Bi5O7(NO3) (P21/c): theory against experiment

Volume
- calculated, DFT (r2SCAN): 16.65 Å³/atom
- experiment: 16.52 Å³/atom (210 K, diffraction)